A neutral Bi interstitial in Hf5Bi4 in I4/m (27-atom cell, Bi-rich) was studied in DFT (PBEsol), where its formation enthalpy equals 2.57 eV.
K<sub>4</sub>AgCl<sub>5</sub> in I4 was studied in r2SCAN meta-GGA, where its electron band mass equals 0.51 m_0.
A neutral palladium vacancy (V<sub>Pd</sub>) (next to 2 Fe and 10 Pd) in FePd<sub>7</sub> in I4/mmm (supercell size: 32 atoms, chemical potential limit: Fe-rich) was studied in HSE06 hybrid DFT (remark: doubtful: it includes the strain energy of another functional's geometry), where its formation enthalpy equals 1.03 eV.
Within DFT-LDA, a nitrogen-on-oxygen substitution (N<sub>O</sub>) (next to 1 Sn) in CaSnO<sub>3</sub> in P2<sub>1</sub>/c (on 1 of 24 sublattice sites) is found to have a total magnetic moment per cell of 1 μ_B and a largest local spin magnetic moment μ<sub>spin</sub> of 0.890 μ_B.
Within HSE06 hybrid DFT, the (100) surface of HfPtNiZn in I-4m2 (7.9 Å film) is found to have a N(E) within ~0.2 eV of E<sub>F</sub> of 0.520 states/eV per atom.
the LiInSi<sub>2</sub>O<sub>6</sub> clinopyroxene(001) surface (10.1-Å-thick slab) was studied in r²SCAN+D3(BJ), where its calculated direct band gap equals 2.314 eV.
the Mn<sub>2</sub>VS<sub>4</sub>(001) surface in C2/m (10.4-Å-thick slab) was studied in HSE06 hybrid DFT, where its calculated band gap equals 0.00 eV.
the Sc<sub>4</sub>Ru<sub>3</sub>Fe(100) surface in I4/mmm (6.7-Å-thick slab) was studied in DFT (PBEsol) (remark: doubtful), where its magnetic moment per atom equals 0.34 Bohr magnetons per atom.
the MgCu<sub>2</sub>Se<sub>2</sub>(11-20) surface in R-3m (15.7-Å-thick slab) was studied in r²SCAN+D3(BJ)-ATM, where its conduction band minimum below the vacuum level equals 4.05 eV.
Within vdW-DF-cx, a neutral Po vacancy in Rb5AuO2Po in P4/mmm (36-atom cell, from the pure elements) (remark: doubtful: it includes the strain energy of another functional's geometry) is found to have a formation enthalpy of 4.55 eV.
A bismuth-on-phosphorus substitution (Bi<sub>P</sub>) (site 1 of 2) in Al<sub>5</sub>P<sub>2</sub>As<sub>2</sub>Sb in R3m (on 1 of 8 sublattice sites) was studied in vdW-DF, where its calculated largest energy gap near the Fermi level equals 0.467 eV and its calculated HOMO-LUMO gap equals 0.467 eV.
the BaSr<sub>3</sub>Pd(110) surface in Cmc2<sub>1</sub> (14.8-Å-thick slab) was studied in DFT (PBEsol) (remark: doubtful: the cells may differ in a second way, such as a distortion that only some of them made, so their differences needn't come from the stated change), where its workfunction equals 2.37 eV.
ScIn<sub>2</sub>AlN<sub>4</sub> in P3m1 was studied in LAK, where its calculated largest energy gap near the Fermi level equals 1.595 eV and its calculated HOMO-LUMO gap equals 1.595 eV.
The (10-10) surface of Pt3GeBi5 in P31m (22.7 Å film) was studied in r2SCAN meta-GGA, where its surface energy equals 0.63 J/m^2.
KTlO in C2/m was studied in MACE-MPA-0 (machine-learned potential), where its volume per atom equals 24.4 Å^3/atom. In the lab, it shows a volume of 23.41 Å³/atom (diffraction).
Pd<sub>5</sub>AgZn<sub>4</sub> in P4/mmm was studied in DFT (PBEsol), where its N(E) within ~0.2 eV of E<sub>F</sub> equals 0.235 states/eV per atom, its G<sub>Hill</sub> equals 56.82 GPa, its isotropic Young's modulus in the Voigt–Reuss–Hill (VRH) scheme equals 152.8 GPa, its elastic constant C<sub>11</sub> equals 240.1 GPa, its elastic constant C<sub>12</sub> equals 105.9 GPa and its elastic constant C<sub>13</sub> equals 149.7 GPa.
Within DFT (PBEsol), Au substituting for Ir (site 1 of 2) in TaIr in Pmma (1 in 12) is found to have a ΔE<sub>sub</sub> of 1.06 eV.
A sheet of W3Mo2S7Se3 in Cm (2 layers) was studied in r²SCAN+D3(BJ), where its cleavage energy equals 0.49 J/m^2.
The (10-10) surface of GdLa2O3 in P-3m1 (12.2 Å film) was studied in r2SCAN meta-GGA, where its N(E) within ~0.2 eV of E<sub>F</sub> equals 0.341 states/eV per atom and its electron spin polarization in an energy window around E<sub>F</sub> equals -10.86 %.
the InGaNAs(11-20) surface in P3m1 (3.8-Å-thick slab) was studied in DFT (PBEsol), where its surface energy equals 0.50 J/m^2.
Within DFT (PBEsol), the (010) surface of RhAsTe in Pca21 (12.3 Å film) is found to have a calculated band gap of 0.28 eV.
SrAuAl6 in P4/mmm was studied in PBEsol+SOC, where its N(E) within ~0.4 eV of E<sub>F</sub> equals 0.240 states/eV per atom.
Within r2SCAN meta-GGA, SiSn in I213 is found to have a N(E) within ~0.2 eV of E<sub>F</sub> of 0.347 states/eV per atom.
the AgZnInTe<sub>3</sub>(010) surface in Cm (8.9-Å-thick slab) was studied in r2SCAN meta-GGA, where its calculated band gap equals 1.57 eV.
Within r2SCAN meta-GGA, the LuBiO<sub>4</sub>(001) surface in P2/c (5.4-Å-thick slab) is found to have a calculated direct band gap of 1.727 eV.
Within DFT (PBEsol), a lutetium-on-tantalum substitution (Lu<sub>Ta</sub>) in double perovskite Sr<sub>2</sub>AlTaO<sub>6</sub> (on 1 of 4 sublattice sites) (remark: doubtful: the moment doesn't fit the electron count, so bands are partly filled on this k-mesh) is found to have a total magnetic moment per cell of 1.333 μ_B and a largest local spin magnetic moment μ<sub>spin</sub> of 0.086 μ_B.
Within HSE06 hybrid DFT, the Fe<sub>2</sub>PtPd(110) surface in P4/mmm (9.5-Å-thick slab) is found to have a calculated band gap of 0.00 eV.
A ruthenium-on-magnesium substitution (Ru<sub>Mg</sub>) in geikielite (MgTiO<sub>3</sub>) (on 1 of 8 sublattice sites) was studied in r2SCAN meta-GGA, where its ΔE<sub>sub</sub> equals 5.47 eV.
SnSe<sub>3</sub> in P2<sub>1</sub>/m was studied in HSE06 hybrid DFT (remark: doubtful: it includes the strain energy of another functional's geometry), where its formation energy from the elements equals -0.09 eV atom⁻¹.
Ti<sub>2</sub>Mo<sub>2</sub>C<sub>3</sub> in R-3m was studied in AM05, where its N(E) within ~0.4 eV of E<sub>F</sub> equals 0.342 states/eV per atom.
A neutral cesium vacancy (V<sub>Cs</sub>) in Cs<sub>2</sub>Li<sub>2</sub>ThSe<sub>4</sub> in C2/m (supercell of 27 atoms) was studied in TM, where its calculated largest energy gap near the Fermi level equals 2.297 eV and its calculated HOMO-LUMO gap equals 0.000 eV.
Within WC, a sheet of TiSn3S2Se6 is found to have an IP of 5.93 eV.